corundum-type indium(III) oxide (R-3c), strained +6.75% in shear between [1-100] and [11-20] by BLYP -> ΔE vs. the undeformed cell 11.11 meV atom⁻¹, stress in shear 3.852 GPa
Cs2TcF6 (P-3m1) by r2SCAN -> volume per atom 18.6 Å^3/atom [experimental value: volume 18.66 Å³/atom (200 K, diffraction)]
CCl3F3Ge (C2/m), on the lattice of CCl3F3Si by BEEF-vdW (remark: doubtful) -> hole effective mass (harmonic mean over directions) 3.234 m_e
1T-platinum(IV) sulfide, (10-10) plane strained biaxially by +3% by LDA -> volume per atom 17.3 Å^3/atom [experimental value: unstrained PtS2 (P-3m1): volume 18.26 Å³/atom (diffraction)]
α-MnMoO4-type chromium orthovanadate (C2/m), P = 4.5 GPa by EV93 -> highest spin moment of any atom 2.707 μ_B [experimental value: CrVO4 (CrVO4 type, Cmcm) at ambient pressure: ordered moment 2.1 μB (for Cr, neutron diffraction)]
La₂Ir₄GeSi₃ (P-4m2) by HSE06 -> calculated band-gap energy 0.00 eV
zirconium monogermanide (P6₃/mmc), initialized in the NiAs-type phase by LAK (remark: doubtful: it includes the strain energy of another functional's geometry) -> structural energy difference relative to the Pnma form 225.1 meV atom⁻¹
Ta6S (P-1) by r2SCAN -> bulk modulus K 207 GPa
Mo₂O₂ICl₇ (P1), ε_biax = +1.5% in the (100) plane, all other strains zero by HSE06 -> calculated lowest direct bandgap 1.300 eV
C₂₂H₁₂S₄ (P-1) by LDA -> average electron effective mass 3.80 m_e
4H-silicon by PET-OMat-S (machine-learned potential) -> elastic tensor component C44 58.02 GPa, Poisson's ratio (Voigt–Reuss–Hill average) 0.213, HV (empirical estimate) 9.678 GPa, speed of sound (longitudinal, polycrystalline) 8.770 km/s, polycrystalline shear wave velocity 5.298 km/s, elastic-constant Debye temperature TD 637.9 K [experimental value: Si (Fd-3m): Poisson's ratio 0.23 (substrate), microindentation hardness 1150 kgf/mm², or 11.28 GPa, longitudinal speed of sound 9.1 km/s, transverse speed of sound 5.35 km/s (298 K, isotropic average from elastic moduli), Debye temperature 640 K]
TiGa12 (Im-3) by BEEF-vdW -> D(E) averaged from about 0.4 eV below to about 0.4 eV above EF 0.500 states/eV per atom